First-principles data

We ran PBE0@PBE on AlBN₂ (P3m1, no. 156) and found that its calculated band gap is 6.17 eV.
When N substituting for S in Ca3GeS (Pnma) (25% N) is calculated with r2SCAN, the lattice parameter along the a axis is 7.476 Å, the unit cell dimension b is 10.12 Å, the c-axis length is 6.977 Å, the average bond length at the dopant site (6 nearest neighbors) is 2.465 Å and the atomic volume change ΔΩ/Ω0 is -4.835 %.
When a neutral manganese-site vacancy (VMn) in pyrophanite (MnTiO₃) (R3̄, no. 148) (40-atom cell) is calculated with PBE, the average outward displacement of the defect's nearest neighbors is 0.163 Å and the displacement d_max of the most displaced host atom is 0.194 Å.
We ran PBEsol on bcc Ta and found that its lattice parameter along the a axis is 3.280 Å. As measured, it has a = 3.303 Å (bcc, bulk).
When ScAlN2 (R-3m) is calculated with r2SCAN, the calculated minimum direct energy gap is 3.040 eV.
We ran PBEsol on ordered Sn₀.₅Ge₀.₅ (P3m1, no. 156) and found that its D(E) averaged from about 0.4 eV below to about 0.4 eV above EF is 0.153 states/eV per atom.
When ordered Si₃Sn₁.₅Ge₀.₅C (P3, no. 143) is calculated with PBE (remark: doubtful), the conduction-band effective mass is 0.35 m₀.
We ran PBE on ordered Si₀.₅Ge₀.₅ (Cm, no. 8) (under -1% of biaxial strain in the (10-10) plane ({211} on the underlying cubic axes)) and found that its calculated widest DOS gap near the Fermi level EF is 0.439 eV and its calculated occupied-unoccupied gap is 0.439 eV. Measurements on Si0.5Ge0.5 (alloy, amorphous) find an optical gap of 1.45 eV (film, hydrogenated a-Si,Ge:H, about 50 at.% Ge, glow discharge, Tauc plot).
When D022 VAl₃(100) (7.5 Å film) is calculated with r2SCAN, the total magnetic moment per atom is 0.21 μB per atom.
We ran PBE+rVV10L on CoCu(112̄0) (R3̄m, no. 166) (6.2 Å film) and found that its D(E) averaged from about 0.2 eV below to about 0.2 eV above EF is 1.048 states/eV per atom, its spin polarization around the Fermi energy is -64.73 % and its largest local spin magnetic moment μ_spin is 1.852 μ_B.
We ran PET-OMAD-S (machine-learned potential) on Ni₂Ge(112̄0) (P6₃/mmc, no. 194) (7.9 Å film) and found that its surface energy per unit area is 1.40 J/m2.
When a lead-for-aluminum substitution (PbAl) in ordered In₀.₅GaAl₀.₅O₃ (R3, no. 146) (1 in 4) is calculated with LAK, the cell spin magnetic moment is 1 μ_B and the largest local spin magnetic moment μ_spin is 0.224 μ_B.
When L1₁-ordered PtCu(101̄0) (3.9 Å film) is calculated with BLYP, the work function is 5.02 eV.
When hexagonal InGaO₃ (P6₃/mmc, no. 194) is calculated with LDA, the lattice parameter along the a axis is 3.293 Å, the c-axis length is 11.92 Å, the density is 6.898 g/cc, the average distance from each atom to its closest neighbor is 1.971 Å and the smallest interatomic separation is 1.901 Å. In the lab, it shows a = 3.31, c = 12.039 Å (database record of J. Inorg. Nucl. Chem. 30).
When ordered InSe₀.₅S₀.₅ (Cm, no. 8) is calculated with PBE+D3(BJ), the lattice parameter along the a axis is 20.54 Å, the unit cell dimension b is 3.961 Å, the c-axis length is 8.511 Å, the density is 5.096 g/cc, the average distance from each atom to its closest neighbor is 2.578 Å and the interaxial angle β in the conventional cell is 105.9 deg.
When the (010) surface of Bi4AsTe4I (C2/m) (6.5 Å film) is calculated with PBE, the average distance from each atom to its closest neighbor is 2.939 Å, the vertical distance between the film's topmost and bottommost nuclei is 4.819 Å and the smallest interatomic separation is 2.442 Å.
We ran PBE on NiZnSb(110) (F4̄3m, no. 216) (6.2 Å film) (remark: doubtful: it includes the strain energy of another functional's geometry) and found that its surface energy per unit area is 1.06 J/m2.
We ran Stillinger-Weber (force field) on Zn5S3SeTe (Imm2) and found that its mean atomic volume is 22.3 Å³ per atom.
We ran SevenNet-0+D3(BJ) (machine-learned potential) on ordered Sn₀.₅Ge₀.₅O₂(100) (P4̄2₁m, no. 113) (4.6 Å film) and found that its surface energy per unit area is 1.00 J/m2.
We ran LDA on the (010) surface of MgZnO2 (Pmc21) (5.6 Å film) and found that its EA is 3.41 eV.
When Cd substituting for Ga in Sc2GaN3 (P-3m1) (1 in 4) is calculated with LDA (remark: doubtful), the cell spin magnetic moment is 0.181 μ_B and the largest local spin magnetic moment μ_spin is 0.025 μ_B.
When ordered In₀.₅Ga₀.₅S(100) (Pmn2₁, no. 31) (5.7 Å film) is calculated with PBEsol, the surface energy per unit area is 0.68 J/m2.
When a neutral yttrium antisite on the indium site (YIn) in Y₂InN₃ (P3̄m1, no. 164) (24-atom cell, from the pure elements) is calculated with MACE-MPA-0+D3(BJ) (machine-learned potential), the formation energy is -4.03 eV.
We ran PET-OMat-S (machine-learned potential) on CsTi₂CP (P4mm, no. 99) and found that its mean atomic volume is 25.0 Å³ per atom.
When B1 HfN(110) (8.0 Å film) is calculated with PBE, the calculated band gap is 0.00 eV. Experimentally, bulk HfN (Fm-3m) has a band gap of 0 eV (a metal, no gap).
We ran HSE06 on a sulfur-for-nitrogen substitution (SN) in AgNO₂ (Imm2, no. 44) (1 in 8) and found that its calculated widest DOS gap near the Fermi level EF is 1.901 eV, its calculated occupied-unoccupied gap is 1.901 eV, its cell spin magnetic moment is 1 μ_B and its largest local spin magnetic moment μ_spin is 0.323 μ_B.
We ran PBEsol on ilmenite-type LiNbO₃(0001) (R3̄, no. 148) (14.2 Å film) and found that its average distance from each atom to its closest neighbor is 1.922 Å, its vertical distance between the film's topmost and bottommost nuclei is 12.43 Å and its smallest interatomic separation is 1.882 Å.
When the (101) surface of Zr2Rh (I4/mcm) (10.5 Å film) is calculated with PBEsol, the surface energy per unit area is 1.94 J/m2.
We ran PBE on antifluorite Na₂Te(111) (8.4 Å film) and found that its EA is 1.95 eV.
We ran PBE+D3 on ordered Al₁.₂₅In₀.₇₅O₃ (P1, no. 1) and found that its calculated band gap is 2.88 eV.
When an ultrathin sheet of orthorhombic GeSe (4 layers) is calculated with HSE06@PBE, the EA is 3.51 eV. In experiments on GeSe (Pnma), the electron affinity is 4.27 eV (ionisation energy less the band gap).
We ran SevenNet-0+D3(BJ) (machine-learned potential) on a neutral oxygen-site vacancy (VO) in Ge₂CO₂ (I4̄m2, no. 119) (25-atom cell, from the pure elements) and found that its formation energy is 2.70 eV.